Simulation summary

Calculations on Ge substituting for As in Nb3As (Pm-3n) (25% Ge) with r²SCAN yield a lattice parameter along the a axis of 5.129 Å, an average nearest-neighbor distance at the 12-coordinate dopant site of 2.867 Å and a relative variation of the volume per atom of 0.319 %.
Experiment gives MgO2Zn (alloy, P63mc) a band gap of 4.5 eV (film). Calculations on F_O (site 3 of 6) in MgO2Zn (Pm, monoclinic) (1 out of 12) with PBEsol yield a calculated maximum gap around the Fermi energy of 1.815 eV and a calculated highest occupied to lowest unoccupied eigenvalue gap of 0.000 eV.